ScNb2Si2 (P4/mbm)
functional: PBEsol+DMFT
highest long-lived on-site d-electron moment in the paramagnetic (PM) phase: 0.103 Bohr magnetons
largest instantaneous d-shell moment m_inst: 1.735 Bohr magnetons
m*/m_band: 1.075

Ra4Sr2Se5S (C2/m)
functional: DFT-r2SCAN
Hill shear modulus: 22.81 GPa
VRH Young's modulus: 57.16 GPa
highest phonon frequency at q = 0 for the cell used in the calculation: 187.6 cm⁻¹
energy of mixing ΔE_mix (reference states: Ra2SrS3 and Ra2SrSe3, both in space group Immm): 3.500 meV/atom
polycrystalline Poisson's ratio ν (Hill average): 0.253
longitudinal sound speed in the polycrystalline material: 3.476 km s⁻¹

ordered Mg0.5Zn0.5Te (P3m1)
functional: optPBE-vdW
heat of formation: -0.7 eV atom⁻¹

Ta2Al (P63/mmc)
functional: DFT (LDA)
mean density of states in a window of roughly ±0.2 eV centred on EF: 0.652 states/eV per atom

BiSbV2O8 (P2), (100) biaxial strain, ε = +4.5%
functional: DFT (LDA)
E_strain: 16.45 meV/atom
average in-plane stress (tensile positive): 3.711 GPa

TiV4W (F-43m), (001) biaxial strain, ε = -2%
functional: DFT-HSE06
mean density of states in a window of roughly ±0.2 eV centred on EF: 1.071 states/eV per atom
E_strain: 7.790 meV/atom
average in-plane stress (tensile positive): -5.631 GPa

SeO2 (P42/mbc)
functional: SCAN+rVV10
heat of formation: -0.8 eV atom⁻¹
experiment: formation enthalpy -225.4 kJ/mol (tetragonal, 298.15 K)

InGaSb2 (Pmn21)
functional: DFT-r2SCAN
wavenumber of the lowest-lying optical phonon at the Brillouin zone centre (negative if imaginary): 31.22 cm⁻¹
directionally averaged lattice thermal conductivity κL at 300 K: 12.00 W/m-K
directionally averaged lattice thermal conductivity at 300 K without isotope scattering: 12.11 W/m-K
experiment: Ga0.5In0.5Sb (alloy, F-43m): thermal conductivity 0.053 W/(cm K), or 5.3 W/(m K) (polycrystal, 300 K)

Ta2CuAl (I4/mmm)
functional: DFT-PBEsol
remark: doubtful
free-carrier plasma energy in the c direction: 3.033 eV

BeZn3S4 (R3m), +2.4% strain along the [1-100] axis, no transverse cell relaxation
functional: DFT-PBEsol
wavenumber of the lowest-lying optical phonon at the Brillouin zone centre (negative if imaginary): 59.66 cm⁻¹
average high-frequency dielectric constant: 5.887
n_avg (long-wavelength limit, mean over directions): 2.426

Sn2Ge2STeSe2 (Pm)
functional: DFT-r2SCAN
conduction-band effective mass: 0.25 mₑ

Mg3Zn3S2Se4 (Cm), -1% [010] uniaxial strain
functional: DFT-HSE06
longest Se–neighbour distance in the first coordination sphere: 2.592 angstrom
average strain perpendicular to the loading direction: 0.310 %

VSnS3Se (Pm)
functional: HISS
total magnetic moment per atom: 0.2 μ_B/atom

wurtzite zinc selenide, at a pressure of 1 GPa
functional: PET-OMAD-S (machine-learned potential)
remark: without LO-TO splitting
maximum zone-center phonon frequency (no LO-TO splitting): 219 cm⁻¹
experiment: ZnSe (zincblende, F-43m) at ambient pressure: highest zone-centre phonon 207 cm⁻¹ (Raman scattering)

zirconium carbosulfide (R3m)
functional: SCAN
remark: doubtful: the average over energy may be far from the value at the Fermi level itself, and can even change the other way
mean density of states in a window of roughly ±0.2 eV centred on EF: 0.115 states/eV per atom

Ba2IrH5 (I4mm)
functional: DFT-PBEsol
wavenumber of the lowest-lying optical phonon at the Brillouin zone centre (negative if imaginary): 85.78 cm⁻¹

HfV2Rh9 (P-3m1), (0001) biaxial strain, ε = +1.6%
functional: DFT (LDA)
mean density of states in a window of roughly ±0.4 eV centred on EF: 0.801 states/eV per atom

In4P2AsSb (I-4)
functional: DFT-PBEsol
Hill shear modulus: 27.01 GPa
VRH Young's modulus: 69.89 GPa
single-crystal elastic constant C11: 80.61 GPa
single-crystal elastic constant C12: 44.40 GPa
single-crystal elastic constant C13: 44.86 GPa
single-crystal elastic constant C33: 79.41 GPa

CuGaW2O8 (C2/c)
functional: DFT-PBEsol
highest phonon frequency at q = 0 for the cell used in the calculation: 857.9 cm⁻¹

Zn6S3TeSe2 (C2)
functional: DFT (LDA)
calculated band gap: 1.2 eV

Fe2CoPb (F-43m)
functional: revTPSS
volume per atom: 14 A^3/atom

LaAuGa3 (I4mm)
functional: DFT-HSE06
calculated band gap: 0.0 eV

Zr2Nb2Cu (I4/mmm)
functional: TASK
mean density of states in a window of roughly ±0.2 eV centred on EF: 0.951 states/eV per atom

Y3TaN4 (Cmmm)
functional: DFT-r2SCAN
heat of formation: -1.8 eV atom⁻¹

CuSnSbTe (R3m)
functional: vdW-DF-cx
remark: doubtful: it includes the strain energy of another functional's geometry
heat of formation: 0.0 eV atom⁻¹

IrNiPb4 (P4/mmm)
functional: DFT (LDA)
mean density of states in a window of roughly ±0.2 eV centred on EF: 0.484 states/eV per atom

BaAu4ZnIn (I-4m2)
functional: SevenNet-l3i5 (machine-learned potential)
heat of formation: -0.4 eV atom⁻¹

Ba4CaSe5 (R-3m)
functional: DFT-r2SCAN
directional harmonic mean hole mass ⟨1/mh*⟩⁻¹: 0.639 mₑ

BSe (P-3m1)
functional: DFT (LDA)
calculated band gap: 1.6 eV

Sr3YSi4 (Cm)
functional: DFT (LDA)
volume per atom: 24 A^3/atom

alpha-tantalum hemicarbide
functional: DFT-HSE06
volume per atom: 14 A^3/atom
experiment: volume 13.77 Å³/atom (293 K, diffraction)

BaAg2SeTe (P3m1)
functional: DFT-PBEsol
volume per atom: 28 A^3/atom